Simulation summary

Calculations on GaAl2BSb4 (space group Pm) with SevenNet-l3i5 (machine-learned potential) yield a volume of 26.6 Å³ per atom.
With PBE0-1/3+SOC, we obtain for orthorhombic IKO3 (space group Pmn2_1) a volume of 18.0 Å³ per atom. Measurements on IKO3 (P1) find a volume of 17.76 Å³/atom (diffraction).
With TPSS, we obtain for tetragonal CoMo (space group P4/mmm) (-2% biaxial strain in the (001) plane) a volume of 12.4 Å³ per atom.
Calculations on Cu2GaAlS2Se2 (space group C2) with MACE-MPA-0 (machine-learned potential) yield a volume of 20.7 Å³ per atom.
Calculations on monoclinic B3GaN4 (space group Pm) with DFT (LDA) yield a volume of 7.6 Å³ per atom.
With OFR2, we obtain for orthorhombic NW (space group Pnma) a volume of 10.1 Å³ per atom. In the lab, NW (P-6m2) shows a volume of 10.23 Å³/atom (diffraction).
Calculations on trigonal Al3As4In3P2 (space group P3m1) with B1WC yield a volume of 24.2 Å³ per atom.
Calculations on monoclinic In2S3 (space group C2/m) with HSE06+D3(BJ) yield a volume of 26.0 Å³ per atom. Measurements on In2S3 (R-3c) find a volume of 21.83 Å³/atom (diffraction).
With CHGNet 0.3.0 (machine-learned potential), we obtain for orthorhombic Ge2MoSi2Ti (space group Amm2) (+2% uniaxial strain along [001]) a volume of 15.0 Å³ per atom.
Calculations on rhombohedral Ge3N8PbSi2 (space group R3m) with DFT (r2SCAN) yield a volume of 10.2 Å³ per atom.
With BEEF-vdW, we obtain for hexagonal CuIn (space group P6_3/mmc) a volume of 20.2 Å³ per atom.
Calculations on cubic AlSc2Ti (space group Fm-3m) with DFT (LDA) yield a volume of 18.9 Å³ per atom.
Calculations on tetragonal CrRh (space group P4/mmm) with MACE-MPA-0 (machine-learned potential) yield a volume of 13.3 Å³ per atom.
Calculations on trigonal CaMn2P2 (space group P-3m1) with hybrid DFT (HSE06) (remark: doubtful: it relaxed to a cell whose proportions differ from the given one's by over 8%) yield a volume of 21.1 Å³ per atom.
Calculations on orthorhombic CoPtTiW (space group Pmmm) with DFT (LDA) yield a volume of 13.5 Å³ per atom.
With hybrid DFT (HSE06), we obtain for trigonal BaSb2Sr2 (space group P-3m1) (remark: doubtful: two programs disagree under PBEsol) a volume of 42.8 Å³ per atom.